| formula | symmetry | system | functional | remark | result | measured |
|---|---|---|---|---|---|---|
| MgHgZn2S3Se | Cm, #8 | - | DFT-HSE06 | - | enthalpy of formation -0.9 eV atom⁻¹ | - |
| Si3Se4 | C2/m | - | DFT-PBEsol | - | mean atomic volume 20 Å³ per atom | - |
| MgAuP | P63/mmc, #194 | at 8 GPa | vdW-DF2 | - | density of electronic states g(E) within roughly 0.2 eV on either side of the Fermi level 0.230 states/eV per atom | - |
| KVSe2O8 | C2/m, #12 | - | DFT-r2SCAN | doubtful | harmonic mean of the directional hole effective masses 4.048 m₀ | - |
| Sc6CoNi | Pmmm, #47 | -1.2% uniaxial strain along [010] | PET-OMat-S (machine-learned potential) | - | mean atomic volume 20 Å³ per atom | - |
| SrRuTeO6 | P-31m, #162 | - | DFT-PBEsol | - | calculated energy gap 0.0 eV | - |
| KCd2InS4 | I-42m, #121 | - | revM06 | - | calculated E_g (direct) 3.726 eV | - |
| ordered Hf0.25Ti0.75S2 | R-3m, #166 | - | HSE06+D3(BJ) | - | calculated energy gap 0.8 eV | - |
| carbon dioxide | P42/mnm, #136 | - | r2SCAN+D3(BJ) | doubtful | harmonic mean of the directional hole effective masses 3.454 m₀ | - |
| In5Ga3P4As4 | Cm, #8 | +1.5% biaxial strain in the (010) plane | SevenNet-0 (machine-learned potential) | - | strain-induced change in total energy 3.440 meV per atom; average of the two in-plane principal stresses (tension taken as positive) 1.437 GPa | - |
| AgAlGeS4 | I-4, #82 | - | TASK | - | harmonic mean of the directional hole effective masses 1.396 m₀; median optical transition energy E_med 7.453 eV | - |
| Ca2IrPtO6 | P-3m1, #164 | - | MS-PBEl | - | density of electronic states g(E) within roughly 0.2 eV on either side of the Fermi level 0.610 states/eV per atom | - |
| Mg6TiS8 | Fm-3m, #225 | - | DFT-r2SCAN | - | mean atomic volume 18 Å³ per atom | - |
| LaFeC2 | Cc | - | r2SCAN+rVV10 | - | total magnetic moment per atom 0.3 μB per atom | - |
| In2BPAs2 | Pm, #6 | - | DFT-PBEsol | - | calculated energy gap 0.0 eV | - |
| tetragonal indium monotelluride | I4/mcm, #140 | - | DFT-r2SCAN | - | strong-absorption onset (α = 10 μm⁻¹) 1.883 eV; power reflection coefficient at 589 nm 42.82 %; real part of the complex refractive index at 589 nm 4.638; extinction coefficient κ (λ = 589 nm) 0.810; real part of the complex refractive index at 193 nm 1.060; extinction coefficient κ (λ = 193 nm) 2.167 | - |
| AgAlS2 | Pna21 | - | HSE12s | - | mean atomic volume 21 Å³ per atom | AgAlS2 (P3m1): volume = 18.14 Å³/atom (diffraction) |
| NaLu2NbO6 | R3, #146 | R3 order with 12% unlike pairs | DFT-r2SCAN | - | calculated energy gap 1.1 eV | - |
| MoPt5 | P4/mmm | - | MS1 | - | enthalpy of formation -0.2 eV atom⁻¹ | - |
| KAg2PCl6 | R3 | - | SevenNet-0+D3(BJ) (machine-learned potential) | doubtful: it relaxed to a cell whose proportions differ from the given one's by over 8%; without LO-TO splitting | highest phonon wavenumber at q = 0 (without LO–TO splitting) 452 cm⁻¹ | - |
| PbAl2ZrO6 | Amm2, #38 | - | TASK | - | harmonic mean of the directional hole effective masses 1.273 m₀; median optical transition energy E_med 9.170 eV | - |
| β-SnSe | Cmcm | +3% biaxial strain in the (001) plane, other dimensions held | DFT-r2SCAN | - | electron effective mass m* 0.22 m₀ | - |
| BaSr4Y4 | I4/mmm, #139 | - | PET-OMat-S (machine-learned potential) | - | mean atomic volume 43 Å³ per atom | - |
| Pb2Sn2MgCdS6 | C2, #5 | on the lattice of Pb2Sn2MgCdSe6 | DFT-HSE06 | doubtful: a control may not isolate what it is meant to, or may not be quite as described | calculated E_g (direct) 1.545 eV | - |
| MnIrP | P-62m, #189 | - | DFT (LDA) | - | total magnetic moment per atom 1.0 μB per atom | - |
| C2Cl4N3P | Cmcm, #63 | at 2 GPa | HSE06+D3 | - | calculated energy gap 4.7 eV | - |
| Mo2SSeTe2 | P3m1 | - | rVV10 | - | polycrystalline shear modulus in the Voigt-Reuss-Hill approximation 29.35 GPa; E_Hill 72.71 GPa; elastic stiffness coefficient c11 141.8 GPa; elastic stiffness coefficient c12 34.87 GPa; elastic stiffness coefficient c13 14.78 GPa; elastic stiffness coefficient c33 55.16 GPa | - |
| As4Te2S | R-3m, #166 | - | r2SCAN+D3(BJ) | - | polycrystalline shear modulus in the Voigt-Reuss-Hill approximation 23.99 GPa; E_Hill 58.91 GPa; elastic stiffness coefficient c11 118.2 GPa; elastic stiffness coefficient c12 29.84 GPa; elastic stiffness coefficient c13 25.19 GPa; elastic stiffness coefficient c33 25.24 GPa | - |
| NaNbWO6 | P-421m, #113 | - | DFT-r2SCAN | - | enthalpy of formation -2.6 eV atom⁻¹ | - |
| CrNiCo4Al2 | R-3m, #166 | - | DFT-PBEsol | without LO-TO splitting | highest phonon wavenumber at q = 0 (without LO–TO splitting) 364 cm⁻¹ | - |
| WAu3 | P63/mmc, #194 | - | DFT-PBEsol | - | density of electronic states g(E) within roughly 0.2 eV on either side of the Fermi level 0.873 states/eV per atom | - |
| MoRuCo2 | I4/mmm | on the lattice of TaRuCo2 | DFT-r2SCAN | - | density of electronic states g(E) within roughly 0.2 eV on either side of the Fermi level 0.940 states/eV per atom; ⟨v_F⟩ 3.686 10⁵ m/s; electron spin polarization in an energy window around E_F -48.61 %; largest atomic spin magnetic moment 1.596 μB | - |